We ran MEAM (force field) on Al2Mg in Fd-3m (+1.5% biaxial strain in the (001) plane) (remark: without LO-TO splitting) and found that its ω_max(Γ) is 403 cm-1.
When ZrRuN2 in R-3m (+3% uniaxial strain along [11-20], other dimensions held) is calculated with SevenNet-0+D3(BJ) (machine-learned potential) (remark: without LO-TO splitting), the ω_max(Γ) is 376 cm-1.
We ran MACE-MPA-0 (machine-learned potential) on Al4Sb3As in P-43m (remark: without LO-TO splitting) and found that its ω_max(Γ) is 302 cm-1.
In the lab, unstrained ZnS (F-43m) shows a highest zone-centre phonon of 277.5 cm⁻¹ (16 K, Raman scattering). We ran CHGNet 0.3.0 (machine-learned potential) on sphalerite (zinc(II) sulfide) (-0.5% biaxial strain in the (001) plane) (remark: without LO-TO splitting) and found that its ω_max(Γ) is 250 cm-1.
When a 2D sheet of BiSbSe3 is calculated with rev-vdW-DF2 (remark: without LO-TO splitting), the ω_max(Γ) is 195 cm-1.
We ran DFT-PBE on Ga3InSb4 in Pmm2 (remark: without LO-TO splitting) and found that its ω_max(Γ) is 205 cm-1.
When AlMoRu2 in Fm-3m (at 9 GPa) is calculated with DFT-PBEsol (remark: without LO-TO splitting), the ω_max(Γ) is 338 cm-1.
We ran MACE-MPA-0 (machine-learned potential) on CoFe2Ni2Pd3 in Pmmm (remark: without LO-TO splitting) and found that its ω_max(Γ) is 231 cm-1.
We ran DFT-PBEsol on AlAsGaSb in R3m (remark: without LO-TO splitting) and found that its ω_max(Γ) is 323 cm-1.
We ran EAM (force field) on h-Al2Ti (remark: without LO-TO splitting) and found that its ω_max(Γ) is 399 cm-1.
In experiments on GaN (F-43m), the highest zone-centre phonon is 552 cm⁻¹. We ran r²SCAN+D4 on gallium(III) nitride in P6_3/mmc (remark: without LO-TO splitting) and found that its ω_max(Γ) is 675 cm-1.
We ran r²SCAN+rVV10 on InO6Sn2Ta in P4/mmm (remark: without LO-TO splitting) and found that its ω_max(Γ) is 785 cm-1.